[r2SCAN] K₂NaMnCl₆ (space group I4/m), V(Cl)⁰ (2-fold site), 30-atom cell, from the pure elements: energy of formation = 1.42 eV
[HSE06] In5AlAs6 (space group R3), neutral Cu interstitial, 24-atom cell, from the pure elements (remark: doubtful: it includes the strain energy of another functional's geometry): energy of formation = 1.83 eV
[HSE06] KB₂SbO₆ (space group R3̄), Ti(Sb), 1 in 4 (remark: doubtful: two programs disagree under PBEsol): energy of substitution = -2.38 eV
[r2SCAN] CsInVCl6 (space group P312) (remark: not the ground state): effective mass of electrons = 0.98 m0
[r2SCAN] InNbO₄(010) slab (space group P2/c), 11.6 Å film: surface formation energy = 0.90 J/m^2
[SOGGA11] NbNiSn (space group P63/mmc), In substituting for Sn, 1 in 12: energy of substitution = 0.60 eV
[LDA] Cu7Al (space group Fm-3m), neutral Cu-on-Al antisite, 32-atom cell: near-Fermi-level density of states (DOS, window half-width ≈ 0.4 eV) = 0.288 states/eV per atom
[r2SCAN] AgAlS₂ (space group P3m1), Ti(Ag), 1 in 9: energy of substitution = 0.22 eV
[r2SCAN] TaNi₆Zn (space group P4/mmm): cell length a = 3.610 angstrom, c-axis lattice parameter = 7.034 angstrom
[HSE06] GaAl4As2Sb3 (space group Cm), Sn substituting for Sb (next to 4 Al), 1 in 18: computed width of the largest electronic gap close to EF = 1.077 eV, computed ε(lowest unoccupied) − ε(highest occupied) = 0.000 eV
[PBEsol] Heusler MnNi₂Sb (space group Fm3̄m), V(Ni)⁰, 32-atom cell: average outward displacement of the defect's nearest neighbors = -0.050 angstrom, largest atomic shift in the host crystal = 0.052 angstrom
[PBEsol] CrCo₈ (space group I4/mmm), Zn(Co) (next to 11 Co and 1 Cr), 1 in 24 (remark: doubtful): near-Fermi-level density of states (DOS, window half-width ≈ 0.4 eV) = 1.213 states/eV per atom, near-EF spin polarization = -44.62 %, net μ_spin per cell = 24.11 μ_B, highest spin moment of any atom = 1.582 μ_B
[rev-vdW-DF2] W₂TiMoSe₈ (space group Pmm2): near-Fermi-level density of states (DOS, window half-width ≈ 0.4 eV) = 0.345 states/eV per atom
[r²SCAN+D3(BJ)-ATM] La₄SbSe₃ (space group Pmmm), Cl(Se) (site 2 of 2), 1 in 12 (remark: doubtful: it includes the strain energy of another functional's geometry): energy of substitution = 0.86 eV
[HSE06] Ba₂Sr₂Se₃Te (space group I4/mmm): elastic constant C44 = 17.46 GPa, enthalpy of mixing ΔH_mix from the I4/mmm end members Ba₄Se₃Te and Sr₄Se₃Te = 34.79 meV per atom, ν_VRH = 0.245, longitudinal sound velocity vl (polycrystalline) = 3.815 km s⁻¹, speed of sound (shear waves, polycrystal) = 2.218 km s⁻¹, Debye temperature derived from elastic moduli = 222.5 K
[rVV10] TaMo₂ReSe₈ (space group Pmm2) (remark: doubtful: the cells may be in different spin or electronic states, so their differences needn't come from the stated change): near-Fermi-level density of states (DOS, window half-width ≈ 0.4 eV) = 0.471 states/eV per atom, isotropic shear modulus μ (Hill approximation) = 29.30 GPa, Young's modulus E in the Hill approximation = 73.20 GPa
[r2SCAN] CaIr₂Sn₂ (space group P4/nmm): formation energy = -0.50 eV/atom
[r2SCAN] MnP-type IrSi (space group Pnma), (110) surface, 9.8 Å film: workfunction = 4.92 eV; vs observed: IrSi (Pnma): work function 5.08 eV (photoemission in UHV)
[HSE06] Mg₃Cd₃S₂Se₄ (space group P3m1), Hg(Cd) (next to 3 S and 1 Se), 1 in 12 (remark: doubtful: it includes the strain energy of another functional's geometry): energy of substitution = 1.05 eV
[rVV10] Pt₂S₃ (space group C2/m), B(S) (site 3 of 3), 1 in 18: near-Fermi-level density of states (DOS, window half-width ≈ 0.4 eV) = 0.236 states/eV per atom
[TASK] KAlC₂O₆ (space group R3̄), N(O), 4.17% N: net μ_spin per cell = 1.001 μ_B, highest spin moment of any atom = 0.656 μ_B
[rVV10] InSb₅Se₄Te₅ (space group Cm), two-dimensional crystal, 2 layers: effective mass of electrons = 0.15 m0
[HSE06] IrIn (space group C2/m), (100) surface, 12.0 Å film: workfunction = 4.07 eV
[r2SCAN] Mn₂CoO₆, two-dimensional crystal: electron affinity (EA) = 7.61 eV
[r2SCAN] Y6Pt13Ga4 (space group Im-3m), Ag substituting for Pt (6-fold site), 1 in 26: cell length a = 9.514 angstrom, mean dopant–neighbour distance over the 6 closest atoms = 2.940 angstrom, volume change per atom = 0.540 %
[r2SCAN] alpha-FeSi₂, Zr(Fe), 1 in 8 (remark: doubtful): energy of substitution = 2.70 eV
[r2SCAN] Rb₂AsP₂ (space group Fmmm), Sn(As), 1 in 6: cell length a = 9.324 angstrom, lattice parameter b = 9.785 angstrom, c-axis lattice parameter = 14.89 angstrom, mean dopant–neighbour distance over the 2 closest atoms = 2.521 angstrom, volume change per atom = 1.869 %
[r²SCAN+SOC] α-TiAu: V/N = 16.7 Å³/atom; vs observed: TiAu (Pm-3m): volume 17.23 Å³/atom (diffraction)
[PET-OMat-S (machine-learned potential)] MgCdS₂(100) slab (space group Pna2₁), 10.6 Å film: surface formation energy = 0.42 J/m^2
[PBEsol] Ba₃ScSn₂O₉ (space group P3̄m1), F(O) (next to 2 Sn), 1 in 18: near-Fermi-level density of states (DOS, window half-width ≈ 0.4 eV) = 0.474 states/eV per atom
[PET-MAD-S 1.6 (machine-learned potential)] Li₂GeS₃ (space group Imm2): V/N = 20.2 Å³/atom
[HSE12s] PdNi₂InSb (space group P3m1), V(In)⁰, 30-atom cell: near-Fermi-level density of states (DOS, window half-width ≈ 0.4 eV) = 0.410 states/eV per atom